Calculated properties

With PBEsol+D3(BJ), we obtain for InGaSSe in P-6m2 (remark: doubtful: it includes the strain energy of another functional's geometry) an E_f of -0.55 eV per atom. Calculations on Ga2AlPAs2 in P3m1 with HSE06@PBE yield a computed energy band gap of 1.54 eV. With rev-vdW-DF2, we obtain for SnGeSeTe in Pmc21 (-1% biaxial strain in the (100) plane) an atomic volume of 27.4 Å3/atom. Calculations on Ba5Cl2Br8 in P4/n with PET-OMAD-S (machine-learned potential) yield an atomic volume of 34.1 Å3/atom. Calculations on MgZn5O6 in P3m1 (ε_[1-100] = -3%, uniaxial) with rigid-ion Morse (force field) yield a strain energy of 3.253 meV per atom and a σ_uniaxial (tensile > 0) of -2.856 GPa. With PBE, we obtain for tausonite (strontium titanium trioxide) (P = 7.5 GPa) an atomic volume of 11.8 Å3/atom. In experiments on SrTiO3 (Pm-3m) at ambient pressure, the volume is 11.91 Å³/atom (diffraction). Calculations on calcite-type iron(III) borate with MACE-MPA-0 (machine-learned potential) (remark: not the ground state; without LO-TO splitting) yield a maximum zone-center phonon frequency (no LO-TO splitting) of 1101 cm⁻¹. Calculations on YGaN2 in P3m1 with GW (G₀W₀@PBE) yield a computed Eg (direct) of 1.901 eV. With PBEsol, we obtain for BaSrMn2O6 in P4/mmm (in the BaSrTa2O6 lattice) (remark: doubtful) a spin polarization P close to the Fermi level of 53.64 %. With GW (G₀W₀@PBE), we obtain for InAl5N6 in P3m1 (P = 20 GPa) a computed energy band gap of 2.92 eV. Calculations on TaNbS5 in I4mm with r2SCAN (remark: doubtful: it includes the strain energy of another functional's geometry) yield an E_f of -0.62 eV per atom. With PBE, we obtain for an ultrathin sheet of InAl2GaSe6 (biaxial strain ε∥ = +3.6%) a ⟨dNN⟩ of 2.477 angstrom, a vertical height h between the lowest and highest atoms of 6.062 angstrom, a shortest bond length from In to its first coordination sphere of 2.678 angstrom and a longest In–neighbour distance in the first coordination sphere of 2.793 angstrom. Calculations on an ultrathin sheet of SnGeSb4Te8 with PBEsol yield an E_vac − E_CBM of 4.23 eV. With rigid-ion Morse (force field), we obtain for titanium(IV) oxide-II in Pbcn (ε_[001] = -1%, uniaxial) (remark: without LO-TO splitting) a maximum zone-center phonon frequency (no LO-TO splitting) of 855 cm⁻¹. Measurements on unstrained TiO2 (rutile, P42/mnm) find a highest zone-centre phonon of 826 cm⁻¹ (Raman-active B2g mode). Calculations on InAg3O2 in Pmma with PBE yield a ρ of 6.511 g/cc, a ⟨dNN⟩ of 2.131 angstrom, a lattice parameter along the a axis of 7.785 angstrom, a lattice constant b of 6.314 angstrom, a c-axis lattice parameter of 4.881 angstrom and an average distance from the Ag site to its 2 nearest neighbors of 2.095 angstrom. With optB88-vdW, we obtain for FePt3B4 in Pm a net magnetization of 0.09 Bohr magnetons per atom. Calculations on Hf2Si6C7Ge in P3m1 with optB88-vdW yield an electronic DOS in a window of about ±0.4 eV centered on the Fermi energy of 0.101 states/eV per atom. Calculations on Sc4AlGaN6 in C2 with LDA yield a computed Eg (direct) of 1.405 eV. Calculations on TaMnAl10 in P312 with SCAN yield an electronic DOS in a window of about ±0.4 eV centered on the Fermi energy of 0.263 states/eV per atom. Calculations on macedonite (lead(II) titanate) (ε_[110] = +4.5%, uniaxial) with GW (G₀W₀@LDA) yield a computed Eg (direct) of 3.144 eV. With rSCAN, we obtain for quartz (silicon(IV) oxide) in P3_221 an E_f of -3.07 eV per atom. Experiment gives SiO2 (P3221) a formation enthalpy of -910.9 kJ/mol (298 K, Kubaschewski thermochemical tables). With PBE+D3(BJ), we obtain for VPtS2Se2 in P-3m1 a computed energy band gap of 0.00 eV. With GLLB-SC, we obtain for CdGeO2 in Pnma a computed Eg (direct) of 3.169 eV. Calculations on an ultrathin sheet of AlPN2 (biaxial strain ε∥ = +0.8%) with PBE yield a strain energy of 1.932 meV per atom and an average in-plane stress (tensile positive) of 2.367 N/m. Calculations on Pt3Hg in Pm-3m (biaxially strained by +1.6% in the (111) plane) with PBEsol yield an electronic DOS in a window of about ±0.2 eV centered on the Fermi energy of 0.970 states/eV per atom, an average Fermi velocity of 3.899 10⁵ m/s, a strain energy of 4.606 meV per atom and a mean in-plane stress σ∥ (positive = tensile) of 3.021 GPa. Calculations on MnFePtCo in P4mm (-2.4% biaxial strain in the (100) plane) with PBEsol (remark: doubtful) yield a c-axis lattice parameter of 6.412 angstrom, a ρ of 12.44 g/cc, a ⟨dNN⟩ of 2.465 angstrom, a shortest bond length from Co to its first coordination sphere of 2.391 angstrom, a longest Co–neighbour distance in the first coordination sphere of 2.832 angstrom and a strain perpendicular to the (100) plane of 2.962 %. Calculations on La2LuAlO6 in C2/m (ε_[001] = -1.6%, uniaxial) with PBE+D3 yield an electron effective mass m* of 0.79 m_e. Calculations on Zn2SSe in Cm with PBEsol yield a bulk modulus B of 72 GPa. With PBE, we obtain for Co6TaGeSi in P-6 (antiferromagnetic order between adjacent (0001) planes) a net magnetization of 0.00 Bohr magnetons per atom. Calculations on Ga2AsSb in P-4m2 with LDA yield an E_f of -0.21 eV per atom. Calculations on Co3Pd in P-6m2 with PET-OMat-S (machine-learned potential) yield a bulk modulus B of 179 GPa. Calculations on TiSn3S2Se6 in P3m1 (P = 1.5 GPa) with PBE+D3(BJ) yield an atomic volume of 22.8 Å3/atom.